Calculated properties

Task: estimate the LDA result for BaBiO2Cl (space group Cmcm, No. 63) (-1% biaxial strain in the (001) plane) (remark: without LO-TO splitting).
Answer: highest optical phonon frequency at Γ 561 cm⁻¹

Task: estimate the PBEsol result for zinc-blende GaN (space group F-43m) (at 2 GPa) (remark: without LO-TO splitting).
Answer: highest optical phonon frequency at Γ 542 cm⁻¹
As measured, GaN (F-43m) at ambient pressure has a highest zone-centre phonon of 552 cm⁻¹.

Q: What does PET-OMat-S (machine-learned potential) give for the rubidium copper titanium nitride RbCuTiN2 (space group P-4m2, No. 115) (remark: without LO-TO splitting)?
A: The highest optical phonon frequency at Γ is 517 cm⁻¹.

Q: What does GFN1-xTB (tight binding) give for SiGe (space group P-6m2, No. 187) (-1.5% biaxial strain in the (10-10) plane, other dimensions held) (remark: without LO-TO splitting)?
A: The highest optical phonon frequency at Γ is 408 cm⁻¹.
Measurements on Si0.5Ge0.5 (diamond-type random alloy, Fd-3m) find a highest zone-centre phonon of 490 cm⁻¹ (film, 300 K, Raman scattering).